Calculated properties

Formula; Space group; Method; Result; measured
CoNiAl2; No. 65; PET-OMat-S (machine-learned potential); "isotropic shear modulus μ (Hill approximation) 65.85 GPa; modulus of elasticity (Hill average) 174.1 GPa; Hill-averaged Poisson ratio 0.322; longitudinal acoustic velocity (polycrystalline average) 6.458 km/s; speed of sound (shear waves, polycrystal) 3.309 km/s; elastic-constant Debye temperature T_D 484.1 K"; -
BaSrRuTiO6; No. 131; MACE-MPA-0 (machine-learned potential); "isotropic shear modulus μ (Hill approximation) 76.05 GPa; modulus of elasticity (Hill average) 197.5 GPa; highest Γ-point phonon frequency of the simulation cell 708.1 cm⁻¹; total energy with respect to the F-43m-ordered phase 13.92 meV atom⁻¹"; -
WIn2B2; No. 44; MACE-MPA-0 (machine-learned potential); "isotropic shear modulus μ (Hill approximation) 35.15 GPa; modulus of elasticity (Hill average) 95.08 GPa"; -
wurtzite ZnS; -; MACE-MPA-0+D3(BJ) (machine-learned potential); "isotropic shear modulus μ (Hill approximation) 30.39 GPa; modulus of elasticity (Hill average) 80.64 GPa; second-order elastic constant C11 123.2 GPa; second-order elastic constant C12 64.49 GPa; second-order elastic constant C13 45.16 GPa; second-order elastic constant C33 142.3 GPa"; shear modulus 33.3 GPa (single crystal), Young's modulus 87.3 GPa (single crystal), C11 122 GPa (single crystal, ultrasonic), C12 66.3 GPa, C13 46 GPa (single crystal, ultrasonic), C33 138 GPa (single crystal, ultrasonic)